DFT-PBE predicts that TiMo (space group P4/mmm) has a magnetic moment of 0.12 μB/atom. rev-vdW-DF2 gives AlB3N2As2 (space group Pmm2) a formation energy of -0.04 eV/atom. DFT-PBEsol predicts that Al2NP (space group P3m1) (+1.2% equibiaxial strain in (10-10)) (remark: without LO-TO splitting) has a highest zone-center phonon of 626 cm-1. revPBE predicts that HgZnO2 (space group P3m1) has a volume of 15.4 Å³/atom. DFT-PBEsol predicts that Ba3ZrTi2O9 (space group P4/mmm) (-0.5% equibiaxial strain in (001)) has a lattice constant a of 4.043 Å, a lattice constant c of 12.14 Å, a density of 6.219 g/cm³, a mean distance to the nearest neighbour of 2.159 Å, a shortest distance from O to its first shell of neighbours of 1.952 Å and a longest distance from O to its first shell of neighbours of 2.139 Å. PET-OMAD-S (machine-learned potential) predicts that PbMg2SSe2 (space group P-3m1) (on the lattice of PbCd2SSe2) has a lowest optical phonon at the zone centre (negative if imaginary) of 56.99 cm⁻¹. DFT-PBEsol predicts that LaNbO4 (space group P-4m2) (in the YNbO4 lattice) has an electron effective mass of 0.75 m_e. DFT-PBE gives Ga (space group Cmce) (-1% biaxial strain in the (100) plane) a density of states within about 0.2 eV of the Fermi level of 0.235 states/eV per atom and a mean Fermi velocity of 7.653 10⁵ m/s. DFT-PBE predicts that ordered Sn1.5Ge0.5C (space group I-4m2) has a density of 6.163 g/cm³, a mean distance to the nearest neighbour of 2.319 Å, a lattice constant a of 3.846 Å, a lattice constant c of 16.49 Å and a mean distance from the Sn site to its first shell of neighbours of 2.270 Å. DFT (LDA) predicts that VRuSi (space group P31m) (remark: doubtful: it includes the strain energy of another functional's geometry) has a formation energy of -0.48 eV/atom. DFT (LDA) predicts that Zr2TiSnTe8 (space group P2/m) ([100] axis strained uniaxially by +2%) has a density of states within about 0.4 eV of the Fermi level of 0.445 states/eV per atom, an energy relative to the unstrained cell of 1.052 meV/atom and a uniaxial stress, positive in tension of 0.683 GPa. Measurements on ScN (Fm-3m) find a volume of 11.39 Å³/atom (diffraction). DFT-PBE predicts that ScN (space group P6_3/mmc) (NiAs-type input structure) has a volume of 11.9 Å³/atom.